formula & space group & case & theory & remark & result & experiment \\
\hline
niningerite (MgS) & - & (001) slab, 10.4 Å film & r2SCAN+rVV10 & - & E_vac − E_VBM 5.9 eV & - \\
HfVN2 & Pmmn & (001) slab, 15.3 Å film & r²SCAN & - & work function Φ 3.8 eV & - \\
ZrN & P6_3/mmc & under +1.5% of biaxial strain in the (0001) plane & rev-vdW-DF2 & - & density of states within about 0.4 eV of the Fermi energy 0.250 states/eV per atom & - \\
PbCl2-type BaBr2 & - & (001) slab, 4.9 Å film & r²SCAN & - & average distance from each atom to its closest neighbor 3.213 Å; z_max − z_min of the slab's atomic positions 3.167 Å; minimum distance between any two atoms 3.212 Å & - \\
LiMg2Ga & Fm-3m & - & DFT-LDA & - & atomic volume 17 Å^3/atom & volume = 17.72 Å³/atom (diffraction) \\
AlPS2Se2 & P-4 & neutral P vacancy defect, 24-atom cell & PBE+D3 & doubtful & net μ_spin per cell 0.462 Bohr magnetons; maximum spin magnetic moment on a single atom 0.093 Bohr magnetons & - \\
PbS & - & film, in (001) orientation,, about 15 Å thick, with Sn for the outermost Pb & DFT-LDA & - & average distance from each atom to its closest neighbor 2.740 Å; thickness excluding van der Waals radii 11.41 Å; first-neighbor distance from a substitutional site to the film's host atoms 2.658 Å & - \\
AgAlCl4 & C2/m & - & PBE+D3 & - & me* 0.39 m_0 & - \\
AgCuIn6 & C2/m & (110) surface, 11.7 Å film & GGA-PBEsol & - & average distance from each atom to its closest neighbor 2.712 Å; z_max − z_min of the slab's atomic positions 10.04 Å; minimum distance between any two atoms 2.609 Å & - \\
ZrMo3Se3Te5 & Pm & - & PBE+D3(BJ) & - & enthalpy of formation -0.4 eV per atom & - \\
ordered Ca0.5Sr0.5O2 & I422 & (100) slab, 9.7 Å film & GGA-PBEsol & - & E_vac − E_VBM 3.8 eV & - \\
Al3PAsSb & Cm & (010) slab, 6.1 Å film & GGA-PBEsol & - & E_vac − E_VBM 5.3 eV & - \\
tetrataenite (NiFe) & - & (110) slab, 7.0 Å film & r²SCAN & - & density of states within about 0.2 eV of the Fermi energy 0.896 states/eV per atom; spin polarization near EF -70.24 %; maximum spin magnetic moment on a single atom 3.152 Bohr magnetons & - \\
WN & P-3m1 & neutral N vacancy defect, 36-atom cell & GGA-PBEsol & - & density of states within about 0.4 eV of the Fermi energy 0.394 states/eV per atom & - \\
cubic SrTiO3 & Pm-3m & neutral O interstitial, 40-atom cell, from the pure elements & GGA-PBE & - & E_form 3.8 eV & - \\
SiO2 & - & film, in (110) orientation,, about 12 Å thick, with S for the outermost O & DFT-LDA & - & electron affinity (EA) 4.3 eV & - \\
MgZnHF3 & Cmcm & - & GGA-PBEsol & - & Debye temperature (elastic) 478.1 K & - \\
lithium niobite (LiNbO2) & - & - & r²SCAN & - & cell length a 2.903 Å; c-axis lattice parameter 10.42 Å & a = 2.906, c = 10.447 Å (hexagonal, X-ray powder diffraction) \\
Ti2CN & R-3m & (10-10) slab, 3.5 Å film & GGA-PBEsol & - & work function Φ 3.3 eV & - \\
D024 HfPd3 & - & (0001) slab, 7.0 Å film & r²SCAN & - & density of states within about 0.2 eV of the Fermi energy 0.357 states/eV per atom & - \\
Si2CGe & P3m1 & (11-20) slab, 3.5 Å film & GGA-PBE & - & surface energy σ 0.3 J/m2 & - \\
ordered In0.5Ga0.5S0.75Se0.25 & P3m1 & neutral In vacancy defect (next to 1 Ga and 3 Se), 32-atom cell & PBE+D3(BJ) & - & mean radial displacement of the defect's first coordination shell (positive outward) 0.069 Å; displacement d_max of the most displaced host atom 1.254 Å & - \\
Heusler MnNi2Sb & - & - & r²SCAN & - & density of states within about 0.4 eV of the Fermi energy 0.477 states/eV per atom; spin polarization near EF -12.07 %; maximum spin magnetic moment on a single atom 3.809 Bohr magnetons & - \\
ordered Sn0.2Si0.8C & P3m1 & neutral Sn antisite on the C site (site 5 of 5), 30-atom cell & PW91 & - & calculated widest gap in the density of states around EF 0.775 eV; calculated energy gap between occupied and unoccupied states 0.775 eV & - \\